Calculated properties

r2SCAN+rVV10 predicts that monoclinic B₂NP (Cm) (-2.4% uniaxial strain along [001]) has a volume of 10 Å³ per atom. PET-OMAD-S (machine-learned potential) gives monoclinic AlIn₂N₄Sc (P2/m) a volume of 11 Å³ per atom. PET-OMat-S (machine-learned potential) gives Ni8CO (P4/mmm) (+3% uniaxial strain along [001]) a volume of 11 Å³ per atom. PBE predicts that monoclinic ordered Ga₀.₆₂₅Al₀.₃₇₅N (Cm) (-2.4% biaxial strain in the (001) plane) has a volume of 11 Å³ per atom. PBEsol predicts that triclinic NiO₆V₂ (P1̄) (-2% uniaxial strain along [001]) has a volume of 10 Å³ per atom. When unstrained NiO6V2 (P-1) is measured, the volume is 10.88 Å³/atom (diffraction). PBEsol predicts that hexagonal FeGeMn (P6₃/mmc) (-0.5% biaxial strain in the (0001) plane) has a volume of 12 Å³ per atom. MACE-MPA-0 (machine-learned potential) predicts that rhombohedral AlO₃Y (R32) has a volume of 12 Å³ per atom. When AlO3Y (P63/mmc) is measured, the volume is 12.34 Å³/atom (diffraction). SevenNet-0 (machine-learned potential) predicts that monoclinic HfO₂ (P2₁/c) (+1.5% biaxial strain in the (001) plane) has a volume of 12 Å³ per atom. In the lab, unstrained HfO2 (P21/c) shows a volume of 11.53 Å³/atom (diffraction). rev-vdW-DF2 gives MnPS3 (C2/m) (-1.5% uniaxial strain along [010]) a volume of 20 Å³ per atom. PBE+U gives monoclinic O₅Rb₄V₂ (P2₁/c) a volume of 20 Å³ per atom. PBEsol predicts that orthorhombic BTi (Pnma) has a volume of 10 Å³ per atom. In the lab, it shows a volume of 10.67 Å³/atom (diffraction). PET-MAD-S 1.6+D3(BJ) (machine-learned potential) predicts that MgZnCl4 (P-4m2) (+1% uniaxial strain along [110]) has a volume of 25 Å³ per atom. GFN1-xTB (tight binding) predicts that trigonal CGe₅Si₆ (P3m1) (-0.8% biaxial strain in the (0001) plane) has a volume of 21 Å³ per atom. PBE predicts that cubic Ti (Im3̄m) has a volume of 17 Å³ per atom. In experiments on it, the volume is 17.68 Å³/atom (298 K, diffraction). GFN1-xTB (tight binding) predicts that SnSi4C5 (R3m) has a volume of 12 Å³ per atom. PBEsol predicts that SrEuMg4Sb4 (P2/m) has a volume of 29 Å³ per atom. PBE gives monoclinic Ag₂AuCu₃Sn₂ (Pm) (+0.5% biaxial strain in the (001) plane) a volume of 17 Å³ per atom. rVV10 predicts that WMoO6 (Pmc21) (+1% uniaxial strain along [010]) has a volume of 13 Å³ per atom. PET-OMat-S (machine-learned potential) gives SbGa3Al2N6 (Cm) a volume of 12 Å³ per atom. EAM (force field) predicts that bcc Al has a volume of 18 Å³ per atom. In the lab, Al (Fm-3m) shows a volume of 16.60 Å³/atom (diffraction). PBEsol predicts that LiCuB2Si2 (P-3m1) has a volume of 12 Å³ per atom. PET-OMat-S (machine-learned potential) predicts that monoclinic Al₄AsGa₄N₇ (Pm) (at 4.5 GPa) has a volume of 12 Å³ per atom. PET-OMat-S (machine-learned potential) predicts that monoclinic Al₂GaIn₅Se₈ (C2) has a volume of 28 Å³ per atom. PET-OMat-S (machine-learned potential) gives cubic Ni₂PbZn (Fm3̄m) a volume of 15 Å³ per atom.